r2SCAN gives Li2PbGeS4 (I-42m) a calculated energy band gap of 2.63 eV. Measurements on Li2PbGeS4 (I-42m) find a band gap of 2.41 eV (tetragonal). sX-LDA predicts that hexagonal lanthanum sesquioxide (P3̄m1) (+3.6% [11̄00]/[0001] shear strain) has a calculated energy band gap of 4.94 eV. In the lab, unstrained La2O3 (P-3m1) shows a band gap of 5.4 eV (single crystal, optical absorption edge). PBEsol+SOC gives Cd₃ZnSTe₃ (P3m1) a calculated energy band gap of 0.00 eV. PBEsol predicts that Cu₂SnSb (P6̄m2) has a calculated energy band gap of 0.00 eV. evGW@r2SCAN predicts that B₃PAsSb (P3m1) has a calculated energy band gap of 1.18 eV. HSEsol predicts that Ta₂PtPd (Cmmm) has a calculated energy band gap of 0.00 eV. RS-DDH gives MgAg₂SnSe₄ (I4̄) a calculated energy band gap of 1.28 eV. LDA predicts that In₃GaSe₄ (R3m) (biaxially strained by +3% in the (0001) plane) (remark: doubtful: the k-points may have missed a band edge, or a crossing of bands) has a calculated energy band gap of 0.24 eV. HSE06 predicts that TiIrSi₂ (Pmn2₁) has a calculated energy band gap of 0.00 eV. HSE06 gives Pd₅SbGe (P4/mmm) a calculated energy band gap of 0.00 eV. evGW@r2SCAN predicts that disodium disulfide (P1̄) has a calculated energy band gap of 4.83 eV. r2SCAN+D3(BJ)-ATM predicts that Cs₂Rb₄OTe₂ (C2/m) has a calculated energy band gap of 1.95 eV. PBE0-1/3 predicts that Rb₂AuCuTe₂ (P6̄m2) has a calculated energy band gap of 1.55 eV. HSE06 predicts that Li₂MgTiSe₄ (I4̄) has a calculated energy band gap of 2.91 eV. HISS gives wurtzite MnO (P63mc) (remark: not the ground state; doubtful) a calculated energy band gap of 1.29 eV. When MnO (Fm-3m) is measured, the band gap is 3.7 eV. DD-r2SCANH+SOC predicts that strontium hafnium oxide (Cmcm) (biaxially strained by +1.5% in the (001) plane) has a calculated energy band gap of 5.67 eV. When unstrained SrHfO3 (cubic perovskite, Pm-3m) is measured, the band gap is 6.1 eV. PBEsol predicts that indium digermanate (P2₁/c) has a calculated energy band gap of 1.89 eV. Experiment gives In2Ge2O7 (C2/m) a band gap of 4.43 eV. r2SCAN gives Zn2SeTe (Pmn21) a calculated energy band gap of 1.47 eV. As measured, ZnSe0.5Te0.5 (alloy, F-43m) has a band gap of 2.3 eV. OFR2 gives Zr₃InB₄ (Pmmm) a calculated energy band gap of 0.00 eV. OFR2 predicts that Nb₃Au₂ (I4/mmm) (uniaxially strained by -1.5% along [100]) has a calculated energy band gap of 0.00 eV. mBJ predicts that KRbMg₃GeP₄ (P2) (+2.4% strain along [001], no Poisson relaxation) has a calculated energy band gap of 1.75 eV. DD-r2SCANH predicts that MgPbF₆ (Fm3̄m) has a calculated energy band gap of 9.17 eV. DD-RSH-CAM gives LaF2I (R-3m) a calculated energy band gap of 6.11 eV. r2SCANh predicts that Cs₂NaInI₄ (P2/m) ((001) biaxial strain, ε∥ = +3%, ε⊥ = 0) has a calculated energy band gap of 3.60 eV.